DFT results

We ran DFT (r2SCAN) on Al₅NPAs₃ (Imm2) and found that its average volume per atom is 19.2 Å^3/atom.

We ran MS-B86bl on CoCu (Pm-3m) and found that its average volume per atom is 11.1 Å^3/atom.

When CHCl3 (P63) (at 3 GPa) is calculated with rVV10, the average volume per atom is 16.9 Å^3/atom.

We ran HSE12 on V₂FePt₉ (P4/mmm) (remark: doubtful: the cell isn't fully relaxed) and found that its average volume per atom is 14.8 Å^3/atom.

We ran DFT (PBEsol) on MgLaNi (C2/m) (under an applied pressure of 2 GPa) and found that its average volume per atom is 21.7 Å^3/atom.

We ran PET-MAD-S 1.6 (machine-learned potential) on Ba₂Cu₄Sn₃Bi (P-4m2) and found that its average volume per atom is 24.2 Å^3/atom.

When MgCu2SiSe4 (Pmn21) (+3% biaxial strain in the (010) plane) is calculated with MACE-MPA-0 (machine-learned potential), the average volume per atom is 23.3 Å^3/atom. Measurements on unstrained MgCu2SiSe4 (Pmn21) find a volume of 21.98 Å³/atom (293 K, diffraction).

When Sr₂PtCoSi₂ (P-4m2) (+1.6% isotropic strain within the (001) plane) is calculated with OFR2, the average volume per atom is 23.3 Å^3/atom.

We ran DFT (r2SCAN) on ordered Hg₀.₄Mg₀.₆S₀.₈Se₀.₂ (I-4m2) and found that its average volume per atom is 24.6 Å^3/atom.

When δ-Gd₆UO₁₂ is calculated with DFT (PBEsol), the average volume per atom is 14.4 Å^3/atom.

When MgAgZn₂Se₄ (Fmm2) is calculated with DFT (PBEsol), the average volume per atom is 23.9 Å^3/atom.

When Cu₅Au₅Sn₂ (P2) (under an applied pressure of 5 GPa) is calculated with HSEsol, the average volume per atom is 15.0 Å^3/atom.